Computed values

PET-OMat-S (machine-learned potential) gives Cr3P (space group I-42m) (-2% equibiaxial strain in (110)) an atomic volume of 11.2 A^3/atom. When GeO2 (P3221) is measured, the band gap is 6.6 eV (hexagonal, quartz type). HSE03 gives alpha-quartz germanium oxide (space group P3221) a computed bandgap of 4.81 eV. Experimentally, MgCl2 (R-3m) has a volume of 21.88 Å³/atom (diffraction). rVV10 predicts that α-magnesium dichloride has an atomic volume of 22.4 A^3/atom. DFT-PBEsol predicts that Sn2TiSiO8 (space group Cmm2) has a unit-cell parameter a of 6.463 angstrom, a b of 6.491 angstrom, a lattice constant c of 6.052 angstrom, a mass per unit volume of 5.774 g/cm^3 and an average nearest-neighbor distance of 1.886 angstrom. Experimentally, AuIn2 (Fm-3m) has a volume of 22.91 Å³/atom (diffraction). PET-MAD-S 1.6 (machine-learned potential) predicts that AuIn2 (space group Fm-3m) has an atomic volume of 23.7 A^3/atom. DFT-PBEsol gives Sn5S2Se3 (space group C2/m) a mass per unit volume of 5.882 g/cm^3, an average nearest-neighbor distance of 2.904 angstrom, a unit-cell parameter a of 13.76 angstrom, a b of 4.153 angstrom, a lattice constant c of 10.15 angstrom and a conventional unit cell angle β of 119.4 degrees. DFT (LDA) predicts that BaSrHgBi2 (space group P3m1) (remark: doubtful: it includes the strain energy of another functional's geometry) has a formation energy per atom of -0.82 eV/atom. Experimentally, CaAgP (P-62m) has a = 7.043, c = 4.161 Å (hexagonal ordered-Fe2P type, 300 K, powder XRD). DFT-PBE predicts that CaAgP (space group P-62m) has a unit-cell parameter a of 7.067 angstrom, a lattice constant c of 4.201 angstrom, a mass per unit volume of 4.904 g/cm^3, an average nearest-neighbor distance of 2.768 angstrom, a shortest P nearest-neighbour distance of 2.687 angstrom and a longest P bond length in the first coordination shell of 2.995 angstrom. DFT-PBEsol gives a 2D sheet of cupric chloride (CuCl2) (both in-plane lattice constants changed by +2%) a total magnetic moment per atom of 0.00 μ_B/atom. Experimentally, WSSe (alloy, P63/mmc) has an optical gap of 1.77 eV (1 layer, micro-photoluminescence peak). rev-vdW-DF2 gives 2H-WSSe (+1% equibiaxial strain in (0001)) a computed direct gap Eg,dir of 1.552 eV. DFT-r2SCAN gives Ti2MoIrSi4 (space group Pm) (remark: doubtful: the average over energy may be far from the value at the Fermi level itself, and can even change the other way) an average DOS within approximately ±0.2 eV of the Fermi level of 0.463 states/eV per atom. DFT-PBE gives a 2D sheet of GeSSe an electron affinity χ of 5.79 eV. MACE-MPA-0 (machine-learned potential) predicts that BaCaTi2O6 (space group Pmm2) has an atomic volume of 13.2 A^3/atom. Stillinger-Weber (force field) predicts that CdHg2S3 (space group Cm) (remark: without LO-TO splitting) has a highest-frequency Γ mode without LO–TO splitting of 363 cm^-1. DFT-PBE gives Nb2VRe (space group P2/m) (+2% [010] uniaxial strain) an average DOS within approximately ±0.2 eV of the Fermi level of 0.749 states/eV per atom and an average band velocity magnitude at EF of 5.017 10⁵ m/s. When SrTiO3 (Pm-3m) is measured, the bulk modulus is 176 GPa (298 K, isothermal). rigid-ion Morse (force field) gives SrTiO3 (space group R3m) (remark: doubtful) a B0 of 169 GPa.